Computed values

## tetragonal Pt$_{2}$Ti$_{2}$SiGe in P4mm, tetragonal
DFT (PBEsol) results
atomic volume: 15.3 Å^3/atom

## monoclinic Ga$_{2}$O$_{3}$
SevenNet-0 (machine-learned potential) results
atomic volume: 11.0 Å^3/atom
experiment: volume 10.44 Å³/atom (273 K, diffraction)

## Mo3W5Cr in Imm2
r²SCAN+rVV10 results
atomic volume: 15.2 Å^3/atom

## monoclinic Ge$_{2}$Mg$_{2}$SeS$_{2}$Te in Cm, monoclinic
WC results
atomic volume: 21.6 Å^3/atom

## triclinic Os$_{2}$AlInO$_{8}$ in P$\bar{1}$, triclinic
r2SCAN meta-GGA results
atomic volume: 10.9 Å^3/atom

## cubic Fr$_{2}$TlRhF$_{6}$ in Fm$\bar{3}$m, cubic
HSE06 hybrid DFT results
atomic volume: 20.8 Å^3/atom

## cubic Be$_{6}$Mn$_{8}$Si$_{6}$O$_{24}$SeS in P23, cubic
HSE06 hybrid DFT results
remark: not the ground state
atomic volume: 12.5 Å^3/atom

## orthorhombic In$_{3}$AlSb$_{4}$ in Amm2, orthorhombic
DFT (PBEsol) results
atomic volume: 33.2 Å^3/atom

## rhombohedral Cu$_{3}$VSSe$_{3}$ in R3m, rhombohedral
PET-OMAD-S+D3(BJ) (machine-learned potential) results
atomic volume: 19.1 Å^3/atom

## Lu2BiO2 in I4/mmm
r2SCAN meta-GGA results
atomic volume: 19.0 Å^3/atom

## tetragonal LaScIn in P4/nmm, tetragonal
DFT (PBEsol) results
atomic volume: 28.7 Å^3/atom

## rhombohedral In$_{2}$GaAlO$_{6}$ in R$\bar{3}$, rhombohedral
HSE06 hybrid DFT results
atomic volume: 10.5 Å^3/atom

## orthorhombic Cu$_{4}$Ni$_{2}$InSn in Imma, orthorhombic
DFT (PBEsol) results
atomic volume: 13.3 Å^3/atom

## orthorhombic Ca$_{5}$YAg$_{3}$ in Amm2, orthorhombic
r2SCAN meta-GGA results
atomic volume: 29.9 Å^3/atom

## BeCuS2 in P-4m2
GAM results
atomic volume: 16.6 Å^3/atom

## tetragonal Pb$_{3}$GeTe$_{12}$ in I4/mmm, tetragonal
PET-MAD-S 1.6 (machine-learned potential) results
atomic volume: 32.8 Å^3/atom